When B2 RuSc (+0.5% biaxial strain in the (001) plane) is calculated with PBEsol, the atomic volume is 16 Å^3/atom. As measured, unstrained RuSc (Pm-3m) has a volume of 16.43 Å³/atom (diffraction).

We ran PET-OMAD-S (machine-learned potential) on CsCl-type RuV and found that its atomic volume is 13 Å^3/atom. Experiment gives it a volume of 13.37 Å³/atom (diffraction).

We ran PBEsol on Al4As3P (P-43m) and found that its atomic volume is 22 Å^3/atom.

We ran PBEsol on rock-salt BaSe (-2% biaxial strain in the (001) plane) and found that its atomic volume is 34 Å^3/atom. Experimentally, unstrained BaSe (Fm-3m) has a volume of 35.94 Å³/atom (diffraction).

When Pt2Li (Fd-3m) is calculated with PBEsol, the atomic volume is 17 Å^3/atom. When it is measured, the volume is 18.29 Å³/atom (diffraction).

We ran PBEsol on β1-AlCu3 (at 5 GPa) and found that its atomic volume is 12 Å^3/atom.

When fluorite-type LuH2 (Fm-3m) is calculated with PBE, the atomic volume is 10 Å^3/atom. Experimentally, it has a volume of 10.62 Å³/atom (diffraction).

We ran r2SCAN on B2 PdCa and found that its atomic volume is 22 Å^3/atom.

When VGeSi (P4/nmm) is calculated with PBEsol, the atomic volume is 13 Å^3/atom.

We ran LDA on HfTiCO (P4/mmm) and found that its atomic volume is 10 Å^3/atom.

When SnIn (P4/mmm) is calculated with r2SCAN, the atomic volume is 27 Å^3/atom.

We ran LDA on LiGaGe (P63mc) and found that its atomic volume is 17 Å^3/atom. Measurements on it find a volume of 17.07 Å³/atom (diffraction).

We ran RPBE on 8H-SiC (started as P63mc (form 2)) and found that its atomic volume is 11 Å^3/atom. Measurements on it find a volume of 10.34 Å³/atom (8-layer polytype, diffraction).

When rock-salt KF (at 15 GPa) is calculated with AM05, the atomic volume is 15 Å^3/atom. When KF (Fm-3m) at ambient pressure is measured, the volume is 19.11 Å³/atom (diffraction).

When AgPt (P-3m1) is calculated with EAM (force field), the atomic volume is 16 Å^3/atom.

When CuCaP (P63/mmc) is calculated with PBEsol, the atomic volume is 18 Å^3/atom.

When half-Heusler NbRuSb (F-43m) is calculated with r2SCAN, the atomic volume is 20 Å^3/atom.

When ordered Ga0.5Al0.5N (P3m1) is calculated with PBEsol, the atomic volume is 11 Å^3/atom.

We ran MEAM (force field) on fcc Ti and found that its atomic volume is 18 Å^3/atom. When Ti (P63/mmc) is measured, the volume is 17.66 Å³/atom (diffraction).

When zinc-blende CdTe (F-43m) (+2.4% biaxial strain in the (001) plane) is calculated with Stillinger-Weber (force field), the atomic volume is 35 Å^3/atom. When unstrained CdTe (F-43m) is measured, the volume is 34.01 Å³/atom (diffraction).

When C (Fd-3m) (at 12 GPa) is calculated with PBE+D3(BJ), the atomic volume is 6 Å^3/atom. Measurements on C (Fd-3m) at ambient pressure find a volume of 5.67 Å³/atom (293 K, diffraction).

When wurtzite BP (-3.6% biaxial strain in the (11-20) plane) is calculated with WC, the atomic volume is 11 Å^3/atom. When unstrained BP (F-43m) is measured, the volume is 11.77 Å³/atom (diffraction).

When CsCl-type RuSi (Pm-3m) is calculated with PET-MAD-S 1.6 (machine-learned potential), the atomic volume is 12 Å^3/atom.

We ran AM05 on InSc2N3 (I-4m2) and found that its atomic volume is 15 Å^3/atom.

When monoclinic ZrO2 is calculated with PBEsol, the atomic volume is 12 Å^3/atom. In experiments on ZrO2 (P21/c), the volume is 11.70 Å³/atom (diffraction).

We ran PBEsol on rutile IrO2 (at 6 GPa) and found that its atomic volume is 10 Å^3/atom. As measured, IrO2 (P42/mnm) at ambient pressure has a volume of 10.68 Å³/atom (diffraction).

When hexagonal ZnTe (P63mc) (at 3 GPa) is calculated with bond-order (force field), the atomic volume is 26 Å^3/atom. Experiment gives ZnTe (P63mc) at ambient pressure a volume of 27.59 Å³/atom (diffraction).

When rhombohedral Al4C3 (R-3m) is calculated with PET-MAD-S 1.6 (machine-learned potential), the atomic volume is 12 Å^3/atom. As measured, Al4C3 (R-3m) has a volume of 11.42 Å³/atom (diffraction).

We ran revPBE on GaBAs2 (R3m) and found that its atomic volume is 19 Å^3/atom.

When Ti2NbCN2 (I4mm) is calculated with PET-OMAD-S (machine-learned potential), the atomic volume is 10 Å^3/atom.

We ran MACE-MPA-0 (machine-learned potential) on alpha-GeTe (R3m) (+0.8% biaxial strain in the (0001) plane) and found that its atomic volume is 29 Å^3/atom. In experiments on unstrained GeTe (Fm-3m), the volume is 27.27 Å³/atom (diffraction).

When AlB2N2P (P3m1) is calculated with LAK, the atomic volume is 10 Å^3/atom.